First-principles data

Calculations on TaSnS$_2$ (P$\bar{6}$m2, No. 187) with linear response in PBEsol yield a λ of 0.40. When TaSnS2 (P63/mmc) is measured, the electron–phonon coupling constant is 0.57 (polycrystal, by McMillan's formula, McMillan formula from Tc and Debye temperature).

With r²SCAN, from the optical spectrum, we obtain for Au$_2$Ra (P6/mmm, No. 191) a free-carrier plasma energy of 4.19 eV.

Calculations on cadmium silicon diphosphide chalcopyrite with r²SCAN yield a m*$_{DOS}$,e of 0.38 m₀, an effective electron mass m$_n$* in the direction of lowest mass of 0.30 m₀, an electron effective mass in the heaviest direction of 0.64 m₀, an energy separation to the next conduction band at the CBM of 0.65 eV, a DOS effective mass m$_d$* for holes of 0.44 m₀ and a smallest principal effective mass of holes of 0.33 m₀. Experiment gives it a hole mass of 0.7 m_e (chalcopyrite).

Calculations on PuMgRh2 (Fm-3m) with r²SCAN yield a calculated density of 11.09 g/cc, a formation energy with respect to competing phases of 32 meV per atom, an E$_{coh}$ of 4.54 eV per atom and a DOS at the Fermi level of 0.68 per eV per atom.

With HSE06, we obtain for Ta$_2$AuCu$_5$Se$_8$ (P$\bar{4}$2m, No. 111) a calculated VBM–CBM gap of 2.19 eV.

Calculations on Al$_4$GaZr$_2$Li (P4/mmm, No. 123) with PBEsol yield a calculated density of 4.56 g/cc and a DOS at the Fermi level of 0.25 per eV per atom.

With r²SCAN, we obtain for ordered Cd$_{0.5}$Zn$_{0.5}$S (P$\bar{4}$m2, No. 115) a net spin moment of 0.00 Bohr magnetons per atom.

Calculations on MgBi$_2$GeO$_6$ (R3, No. 146) with r²SCAN yield a net spin moment of 0.00 Bohr magnetons per atom.

With PBEsol, we obtain for ScAgSb2 (P4/nmm) (wavelength: 1550, thickness: 10) a smallest principal plasma frequency ħω_p of 3.32 eV and a ratio of the second-largest to the largest principal plasma energy of 1.

With r²SCAN+rVV10, we obtain for Cs$_2$SbBr$_4$ (I4/mmm, No. 139) an atomic volume of 42.2 Å^3/atom.

Calculations on SbBr$_2$F (Cm, No. 8) with HSE06 yield a calculated direct gap E$_g$^dir of 3.73 eV.

Calculations on GeICl (P2$_1$/m, No. 11) (gap: HSE06, wavelength: 589, thickness: 500) with r²SCAN with independent particles and HSE06's gap yield a polarization anisotropy of the absorption onset of 1.30 eV, a theoretical maximum solar cell efficiency for a film 500 nm thick of 30.6 % and an IPA optical dielectric constant of 5.14.